Task: estimate the r2SCAN meta-GGA result for TaTl2RbO4 [Cm].
Answer: calculated VBM–CBM gap 3.4 eV

Task: estimate the PBEsol+DMFT result for ZrNbS3Te [P3m1].
Answer: calculated VBM–CBM gap 0.0 eV

Q: What does DFT (PBEsol) give for Na2Cs2OAt2 [I4/mmm]?
A: The calculated VBM–CBM gap is 1.2 eV.

Q: What does r2SCAN meta-GGA give for Hf2NbGe [P4/mmm]?
A: The calculated VBM–CBM gap is 0.0 eV.

Task: estimate the sX-LDA result for ZnCu2GeTe3S [Cm] (+1.2% uniaxial strain along [010]).
Answer: calculated VBM–CBM gap 0.3 eV

Q: What does HSE06 hybrid DFT give for Ga5P4As [I-4m2]?
A: The calculated VBM–CBM gap is 2.2 eV.
Experiment gives Ga5P4As (alloy, F-43m) a band gap of 2.2 eV (300 K).

Task: estimate the HSE06 hybrid DFT result for magnesium boron nitride [P4/mmm] (+2% biaxial strain in the (001) plane).
Answer: calculated VBM–CBM gap 1.0 eV

Task: estimate the PBE0-1/3 result for Al7P2As3Sb2 [R3m] (+1.5% biaxial strain in the (10-10) plane).
Answer: calculated VBM–CBM gap 1.9 eV

Q: What does HISS give for PtTe [R-3m] (-1.6% biaxial strain in the (0001) plane)?
A: The calculated VBM–CBM gap is 0.0 eV.
In the lab, unstrained PtTe (R-3m) shows a band gap of 0 eV (a metal, no gap).

Q: What does HSE06 hybrid DFT give for Zn2Pb3Te5 [I-4m2]?
A: The calculated VBM–CBM gap is 0.8 eV.

Q: What does r2SCAN meta-GGA give for MnCr2S4 [P-1] (on the lattice of MnCr2Se4) (remark: doubtful)?
A: The calculated VBM–CBM gap is 1.4 eV.

Q: What does HSE06 hybrid DFT give for Pt2WS2Se4 [P3m1]?
A: The calculated VBM–CBM gap is 0.0 eV.

Task: estimate the HSE06 hybrid DFT result for Ta2Ti [I4/mmm] (on the lattice of TiV2).
Answer: calculated VBM–CBM gap 0.0 eV

Task: estimate the DFT-LDA result for TaBa2ScO6 [Amm2] (on the lattice of ScPb2TaO6).
Answer: calculated VBM–CBM gap 1.0 eV
Experiment gives unstrained TaBa2ScO6 (Fm-3m) a band gap of 4.66 eV (powder, diffuse reflectance).

Task: estimate the HSE06+D3(BJ) result for Sb2S2Te [R-3m] (-0.75% biaxial strain in the (0001) plane).
Answer: calculated VBM–CBM gap 1.2 eV

Q: What does HSE06 hybrid DFT give for AgAlTe2 [I-42d] (+0.8% uniaxial strain along [110])?
A: The calculated VBM–CBM gap is 2.0 eV.
In the lab, unstrained AgAlTe2 (I-42d) shows a band gap of 2.27 eV.

Q: What does HISS give for CoSrS2O8 [C2/m]?
A: The calculated VBM–CBM gap is 6.5 eV.

Q: What does AM05 give for C54 titanium disilicide [Fddd] (+2.4% uniaxial strain along [100], other dimensions held)?
A: The calculated VBM–CBM gap is 0.0 eV.
When unstrained TiSi2 (Fddd) is measured, the band gap is 0 eV (a metal, no gap).

Q: What does HSE06 hybrid DFT give for TaLaBa2Se6 [R-3]?
A: The calculated VBM–CBM gap is 1.4 eV.

Q: What does DFT (PBEsol) give for ZnFeLa2O6 [R-3] (at 20 GPa)?
A: The calculated VBM–CBM gap is 0.0 eV.

Q: What does r2SCAN-L give for ZnCdMgSe3 [Cm]?
A: The calculated VBM–CBM gap is 1.4 eV.

Task: estimate the HSE12s result for CdPbSe2 [Pmc21].
Answer: calculated VBM–CBM gap 2.0 eV

Task: estimate the mBJ result for HfMg6O8 [Fm-3m].
Answer: calculated VBM–CBM gap 6.6 eV

Task: estimate the DFT-LDA result for Zn4SSeTe2 [R3m].
Answer: calculated VBM–CBM gap 0.4 eV

Q: What does DFT-LDA give for M-yttrium tantalate [C2/c]?
A: The calculated VBM–CBM gap is 4.0 eV.
Experiment gives it a band gap of 5.0 eV (transmittance).

Q: What does MN12-SX give for ZnPdY2O6 [R-3]?
A: The calculated VBM–CBM gap is 4.0 eV.

Q: What does HSE06 hybrid DFT give for AlBN2 [R3m] (at 6 GPa)?
A: The calculated VBM–CBM gap is 4.5 eV.

Task: estimate the HSE06 hybrid DFT result for Ag3Zn3Pt2La4 [Fmm2].
Answer: calculated VBM–CBM gap 0.0 eV

Task: estimate the HISS+SOC result for Al2Ga3InSb6 [Cm].
Answer: calculated VBM–CBM gap 1.0 eV

Q: What does M06-SX give for Ag3AuTeSe [Cm]?
A: The calculated VBM–CBM gap is 0.8 eV.

Q: What does r2SCAN meta-GGA give for AlSc2Y3N6 [P3m1]?
A: The calculated VBM–CBM gap is 0.5 eV.

Task: estimate the HSE06 hybrid DFT result for AgKF6 [R-3m].
Answer: calculated VBM–CBM gap 3.4 eV